{"compound": "MgTe", "space_group": "P6422", "system": "(10-10) surface, 6.5 Å film", "method": "HSE06@PBE", "theoretical Eg (direct) [eV]": 2.958, "expt.": "bulk MgTe (F-43m): band gap = 3.6 eV"}
{"compound": "C3 Si1", "space_group": "R3m, no. 160", "system": "(112̄0)-oriented surface, 8.5 Å slab", "method": "r²SCAN", "remark": "doubtful: the gap is so narrow that the bands may be crossed or inverted", "theoretical Eg (direct) [eV]": 0.386}
{"compound": "2H-germanium carbide", "system": "(101̄0)-oriented surface, H-passivated thin film, t = 16.9 Å", "method": "PBE+D3(BJ)", "theoretical Eg (direct) [eV]": 2.479}
{"compound": "ZnSnO3", "space_group": "C2/m", "system": "(001) surface, 5.9 Å film", "method": "PBE+D3(BJ)", "theoretical Eg (direct) [eV]": 2.096, "expt.": "bulk ZnSnO3 (R-3): optical gap = 3.7 eV (at an unstated temperature, by optical absorption)"}
{"compound": "α-tin(II) selenide", "space_group": "Pnma, no. 62", "system": "two-dimensional (2D) nanosheet, layer count 3", "method": "GLLB-SC", "theoretical Eg (direct) [eV]": 1.583, "expt.": "bulk SnSe (orthorhombic layered Pmcn, Pnma): smallest direct gap = 1.05 eV (300 K, polarised white-light reflection/transmission)"}
{"compound": "Ag1 Cl2 Li1", "space_group": "R3m, no. 160", "system": "(112̄0)-oriented surface, 8.0 Å slab", "method": "vdW-DF-cx", "theoretical Eg (direct) [eV]": 2.987}
{"compound": "Li1 N3 Na2 O6", "space_group": "Imm2, no. 44", "system": "(010)-oriented surface, 15.4 Å slab", "method": "revPBE", "theoretical Eg (direct) [eV]": 2.310}
{"compound": "Zn3S2Se", "space_group": "Imm2", "method": "PBEsol+U", "theoretical Eg (direct) [eV]": 2.134}
{"compound": "Al2 La1 O6 Sc1", "space_group": "Imm2, no. 44", "system": "(100)-oriented surface, 10.6 Å slab", "method": "HSE06", "remark": "doubtful: the cells may differ in a second way, such as a distortion that only some of them made, so their differences needn't come from the stated change", "theoretical Eg (direct) [eV]": 4.911}
{"compound": "Al1 As1 Ga2 Sb2", "space_group": "Imm2, no. 44", "system": "(100)-oriented surface, 8.6 Å slab", "method": "LAK", "theoretical Eg (direct) [eV]": 0.889}
{"compound": "Cd4 S1 Se1 Te2", "space_group": "R3m, no. 160", "system": "(112̄0)-oriented surface, 11.0 Å slab", "method": "HSE06", "theoretical Eg (direct) [eV]": 1.982}
{"compound": "4H-SiC", "space_group": "P63mc", "system": "(10-10) surface, 8.0 Å film, hydrogen-capped", "method": "PBEsol", "theoretical Eg (direct) [eV]": 2.628, "expt.": "bulk SiC (cubic, F-43m): smallest direct gap = 6.0 eV (300 K)"}
{"compound": "ordered AlSe₀.₅S₀.₅", "space_group": "R3m, no. 160", "system": "two-dimensional (2D) nanosheet, layer count 3", "method": "PBEsol+D3", "theoretical Eg (direct) [eV]": 2.384}
{"compound": "Al1 As1 In4 P4", "space_group": "R3m, no. 160", "system": "(112̄0)-oriented surface, 8.3 Å slab", "method": "MS2", "theoretical Eg (direct) [eV]": 1.747}
{"compound": "Ge1 S1 Se1 Sn1", "space_group": "Pm, no. 6", "system": "two-dimensional (2D) nanosheet, layer count 2", "method": "HSE06", "theoretical Eg (direct) [eV]": 1.642}
{"compound": "As2 Ga3 Sb1", "space_group": "I4̄m2, no. 119", "system": "(100)-oriented surface, 8.2 Å slab", "method": "PBEsol", "theoretical Eg (direct) [eV]": 0.624}
{"compound": "Pd1 S1 Se1", "space_group": "P2₁/c, no. 14", "system": "(010)-oriented surface, 5.7 Å slab", "method": "PBEsol", "theoretical Eg (direct) [eV]": 0.756, "expt.": "bulk Pd1 S1 Se1 (alloy, Pbca): band gap = 0.65 eV"}
{"compound": "Al1 B1 Ga1 P3", "space_group": "Imm2, no. 44", "method": "PBE+D3", "theoretical Eg (direct) [eV]": 0.778}
{"compound": "dicopper oxide", "space_group": "Pn3̄m, no. 224", "system": "(111)-oriented surface, 4.9 Å slab", "method": "HSEsol", "theoretical Eg (direct) [eV]": 2.078, "expt.": "bulk Cu2O (Pn-3m): band gap = 2.1 eV (direct)"}
{"compound": "B1 magnesium monoxide", "system": "(001)-oriented surface, 6.4 Å slab", "method": "HSE06", "theoretical Eg (direct) [eV]": 4.803, "expt.": "bulk MgO (Fm-3m): band gap = 7.67 eV (ground-state structure, not zinc-blende; at Γ)"}
{"compound": "InBP2", "space_group": "R3m", "system": "(11-20) surface, 5.4 Å film", "method": "PBEsol", "theoretical Eg (direct) [eV]": 0.440}
{"compound": "ordered Sn₀.₂₅Si₀.₇₅", "space_group": "Cmcm, no. 63", "system": "(001)-oriented surface, H-passivated thin film, t = 8.0 Å", "method": "HSE06@PBE", "theoretical Eg (direct) [eV]": 1.781}
{"compound": "zinc telluride", "system": "film with its surfaces parallel to the (101̄0) planes, thickness t ≈ 11 Å", "method": "GLLB-SC", "theoretical Eg (direct) [eV]": 2.560}
{"compound": "yttrium orthoniobate", "space_group": "P2₁, no. 4", "system": "(100)-oriented surface, 10.2 Å slab", "method": "PBE", "theoretical Eg (direct) [eV]": 2.809, "expt.": "bulk YNbO4 (C2/c): band gap = 4.1 eV (powder, absorption edge and luminescence excitation)"}
{"compound": "diarsenic trisulfide", "space_group": "P1̄, no. 2", "system": "two-dimensional (2D) nanosheet, layer count 2", "method": "HSE06@PBE", "theoretical Eg (direct) [eV]": 2.940, "expt.": "bulk As2S3 (phase not stated): smallest direct gap = 2.9 eV (single crystal, 10 K, strong direct-transition edge, optical absorption)"}
{"compound": "ilmenite-type magnesium metasilicate", "system": "(0001)-oriented surface, 4.6 Å slab", "method": "PBEsol", "theoretical Eg (direct) [eV]": 3.524, "expt.": "bulk MgSiO3 (enstatite, Pbca): band gap = 8.8 eV (300 K, normal-incidence specular reflectance)"}
{"compound": "silver diphosphide", "space_group": "P2₁/c, no. 14", "system": "(001)-oriented surface, 10.7 Å slab", "method": "PBE", "remark": "doubtful: the gap is so narrow that the bands may be crossed or inverted", "theoretical Eg (direct) [eV]": 0.243}
{"compound": "ordered Sn₀.₅Ge₀.₅", "space_group": "R3̄m, no. 166", "system": "(112̄0)-oriented surface, H-passivated thin film, t = 6.6 Å", "method": "r²SCAN", "theoretical Eg (direct) [eV]": 1.005}
{"compound": "CdI2-type magnesium dibromide", "system": "two-dimensional (2D) nanosheet, layer count 3", "method": "HSE06@PBE", "theoretical Eg (direct) [eV]": 5.801, "expt.": "bulk MgBr2 (P-3m1): band gap = 8.2 eV"}
{"compound": "monoclinic HfO2", "space_group": "P21/c", "system": "(010) surface, 5.2 Å film", "method": "PBE", "theoretical Eg (direct) [eV]": 2.086, "expt.": "bulk HfO2 (monoclinic, P21/c): smallest direct gap = 5.61 eV (powder, 300 K, diffuse reflectance)"}
{"compound": "GaAl3O6", "space_group": "R-3", "system": "(11-20) surface, 4.8 Å film", "method": "PBE0@PBE", "theoretical Eg (direct) [eV]": 5.509, "expt.": "GaAl3O6 (alloy, R-3c): band gap = 7.88 eV (film, XPS energy-loss onset)"}
{"compound": "lead(IV) fluoride", "space_group": "I4/mmm, no. 139", "method": "PBE0@PBE", "theoretical Eg (direct) [eV]": 4.914}